Ag1 Al4 Co4 Cu5 (space group P-1, #2); MACE-MPA-0 (machine-learned potential); Voigt–Reuss–Hill shear modulus 40.64 GPa; isotropic Young's modulus in the Voigt–Reuss–Hill (VRH) scheme 111.0 GPa; ω_max(Γ) of the simulation cell 336.8 cm^-1; polycrystalline Poisson's ratio ν (Hill average) 0.365; polycrystalline longitudinal elastic wave velocity vl 5.113 km s⁻¹; polycrystalline transverse sound velocity 2.356 km s⁻¹
Mo3 S1 Te7 Ti1 (space group Pm, #6); rVV10; density of states N(E) averaged over approximately EF ± 0.4 eV 0.533 states/eV per atom
Fe1 O6 Pd2 (space group P-31m, #162), free-standing 2D crystal, layer count 3; v2-sregTM; max. atomic spin moment ms 1.772 μB
silver permanganate (space group P21/c, #14), (010) facet, film 8.3 angstroms in thickness; r²SCAN+rVV10 (remark: doubtful: it includes the strain energy of another functional's geometry); surface energy σ 0.42 J m⁻²
chalcopyrite silver aluminum sulfide, Mo_Ag defect, 1 in every 8 substituted; r²SCAN+rVV10; total magnetic moment per cell 5 μB; max. atomic spin moment ms 3.264 μB
4Hb-tantalum disulfide (space group P63/mmc, #194), Pd_Ta defect (site 1 of 2), 1 in every 12 substituted; HISS; density of states N(E) averaged over approximately EF ± 0.4 eV 0.393 states/eV per atom
MnAl2 (space group Cmcm), Pb substituting for Al (next to 6 Al and 6 Mn), 1 in 24; rMS-RPBEl (remark: not the ground state; doubtful: it includes the strain energy of another functional's geometry); energy of substitution 2.20 eV
In1 Ir1 Ni1 Sc1 (space group F-43m, #216); rMS-RPBEl; density of states N(E) averaged over approximately EF ± 0.4 eV 0.588 states/eV per atom
Ag2 Au3 Cu1 Zn8 (space group Pm, #6); PET-OMat-S (machine-learned potential); volume 16.7 Å^3/atom
TiPd9Al2 (space group P4/mmm), neutral Pd-on-Al antisite, 48-atom cell; PBEsol; density of states N(E) averaged over approximately EF ± 0.4 eV 0.727 states/eV per atom
As2 Ga1 In1 (space group Amm2, #38), (010) facet, film 8.2 angstroms in thickness; r2SCAN; electron work function 4.50 eV
Ca2 Ga4 Si1 Zn3 (space group C222, #21), Hg_Ga defect (site 2 of 3), 1 in every 12 substituted; OFR2; density of states N(E) averaged over approximately EF ± 0.4 eV 0.265 states/eV per atom
Ag1 Ni1 Pt4 (space group P4/mmm, #123), (110) facet, film 5.8 angstroms in thickness; BEEF-vdW; calculated band-gap energy 0.00 eV
BaSF (space group C2/m), La substituting for Ba, 1 in 8; PBEsol+D3 (remark: doubtful); calculated largest eigenvalue gap in the neighborhood of the Fermi level 0.887 eV; vs experiment: undoped BaSF (C2/m): band gap 2.7 eV (optical reflectance)
ScBiO3 (space group P-1); r2SCAN; 50th-percentile optical transition energy 6.709 eV
P1 Se3 Sr1 (space group P21/c, #14); RS-DDH; calculated largest eigenvalue gap in the neighborhood of the Fermi level 3.576 eV; calculated energy gap between occupied and unoccupied states 3.576 eV
Au1 Ga1 Zr1 (space group F-43m, #216), (110) facet, film 4.4 angstroms in thickness; PBEsol; surface energy σ 1.72 J m⁻²
Hf6Zr2CN7 (space group Pmmm), neutral Hf vacancy (site 1 of 4), 32-atom cell, from the pure elements; HSE06 (remark: doubtful: it includes the strain energy of another functional's geometry); formation enthalpy 2.30 eV
KCaBrI2 (space group P21/m); LDA; calculated band-gap energy 3.89 eV
IrCo2Pt (space group P4/nmm), (100) surface, 5.6 Å film; PBEsol; average nearest-neighbor distance 2.474 Å; slab thickness between the outermost nuclei 3.817 Å; shortest nearest-neighbor distance 2.368 Å
Ba2 Br2 Hg1 O2 (space group C2/m, #12), Te_Br defect, 1 in every 8 substituted; r²SCAN+rVV10; calculated largest eigenvalue gap in the neighborhood of the Fermi level 2.403 eV; calculated energy gap between occupied and unoccupied states 0.435 eV
galena (PbS) (space group Fm-3m), Ag substituting for Pb, 1 in 16; r²SCAN+rVV10; calculated largest eigenvalue gap in the neighborhood of the Fermi level 0.438 eV; calculated energy gap between occupied and unoccupied states 0.000 eV; vs experiment: undoped PbS (Fm-3m): band gap 0.4 eV (298 K)
Cu1 Ni1 Sn2 (space group P-3m1, #164), (10-10) facet, film 13.9 angstroms in thickness; MACE-MPA-0 (machine-learned potential); surface energy σ 0.80 J m⁻²
Au1 W3 (space group Pm-3n, #223); HSE06; calculated band-gap energy 0.00 eV
P3 Se1 Te4 Y8 (space group R-3m, #166), Zr_Y defect (next to 3 P and 3 Te), 1 in every 16 substituted; r2SCAN; density of states N(E) averaged over approximately EF ± 0.4 eV 0.363 states/eV per atom
barium hafnium sulfide (space group R-3c, #167), (10-10) facet, film 4.1 angstroms in thickness; vdW-DF-C09; ionisation energy 6.02 eV
Cu2 In1 Ir1 Sc4 (space group R-3m, #166), (11-20) facet, film 4.6 angstroms in thickness; HSE06; electron work function 3.42 eV
Ge9 Si1 Sn6 (space group Cm, #8), neutral Ge_i defect, 32-atom cell, μi = μi(pure element); HSE06 (remark: doubtful: it includes the strain energy of another functional's geometry); formation enthalpy 2.68 eV
C1 Hf3 N3 Zr3 (space group Cm, #8), neutral Zr_Hf defect (next to 3 C and 3 N), 30-atom cell, μi = μi(pure element); PET-MAD-S 1.6 (machine-learned potential); formation enthalpy 0.00 eV
Cu3Sn2Bi (space group P63/mmc), (10-10) surface, 7.3 Å film; HISS (remark: doubtful); electron work function 4.51 eV
In1 Sb1 Te4 (space group C2/m, #12), (010) facet, film 6.5 angstroms in thickness; LDA; ionisation energy 4.96 eV
Rh3Ni (space group Pmmm), (110) surface, 10.8 Å film; PBEsol; density of states N(E) averaged over approximately EF ± 0.2 eV 1.764 states/eV per atom